Simulation summary

| compound | space group | case | functional | remark | result | lab value |
|---|---|---|---|---|---|---|
| Al$_{4}$BaLa$_{4}$Li$_{10}$O$_{20}$Si | No. 121 | - | an estimate of Ce³⁺'s light (PBEsol ΔSCF and a learned potential's force constants, scaled to measurement) | - | estimated photon energy of 5d → 4f emission from trivalent cerium 3.13 eV | - |
| MgTe | No. 223 | - | r2SCAN | - | formation energy per atom -0.9 eV atom⁻¹ | MgTe (wurtzite (B4), P63mc): formation enthalpy = -208 kJ/mol (298 K) |
| O$_{3}$Ti$_{6}$W(0001) surface | No. 194 | - | r2SCAN | - | γ$_{surf}$ 1.4 J/m2 | - |
| Ba4Zn2O | I4/mmm | - | r2SCAN | - | volume 35 Å^3/atom | - |
| Be$_{8}$S$_{3}$Se$_{7}$Zn$_{2}$ | No. 1 | - | r²SCAN+rVV10 | no self-trapped carrier was found | self-trapping energy E$_{ST}$ of a hole 0.00 eV | - |
| MnN | No. 216 | - | r2SCAN | - | shear modulus of elasticity 38 GPa; elastic modulus 106 GPa | - |
| Co$_{2}$O$_{4}$Sr | No. 62 | - | r2SCAN | - | shear modulus of elasticity 113 GPa; elastic modulus 284 GPa | - |
| BY | No. 166 | - | r²SCAN+D4 | - | formation energy per atom -0.4 eV atom⁻¹ | - |
| BBa$_{2}$LaO$_{5}$ | No. 140 | - | HSE06 | - | volume 14 Å^3/atom | - |
| Ti2TaB6 | R-3m | (01-12) surface | r2SCAN | - | workfunction 4.4 eV | - |
| AgBr$_{24}$Cl$_{12}$Sr$_{12}$Tl$_{11}$ | No. 44 | - | r²SCAN+rVV10 | - | volume 33 Å^3/atom | - |
| AlFe$_{2}$Pt$_{3}$ | No. 12 | - | r2SCAN | - | site magnetic moment (max.) 3.23 μB; J$_{s}$ 0.96 T; absolute DOS spin polarization at E$_{F}$ 38 %; energy of the lowest non-ferromagnetic order relative to the ferromagnetic state 39 meV per magnetic atom | - |
| MgZnGaBr7 | Cc | - | HSE06 | - | theoretical minimum direct band gap 4.01 eV; density ρ 3.47 g/cm^3; formation energy with respect to competing phases 38 meV atom⁻¹ | - |
| WMoNi2P4 | Pmmn | - | r2SCAN | - | magnetization M 0.0 Bohr magnetons per atom | - |
| Os$_{10}$Sc$_{5}$Ta$_{3}$Zr$_{2}$(123) surface | No. 12 | - | r2SCAN | - | γ$_{surf}$ 2.8 J/m2 | - |
| Cu$_{2}$MgTe$_{2}$ | No. 164 | - | r2SCAN | - | theoretical minimum direct band gap 1.27 eV | - |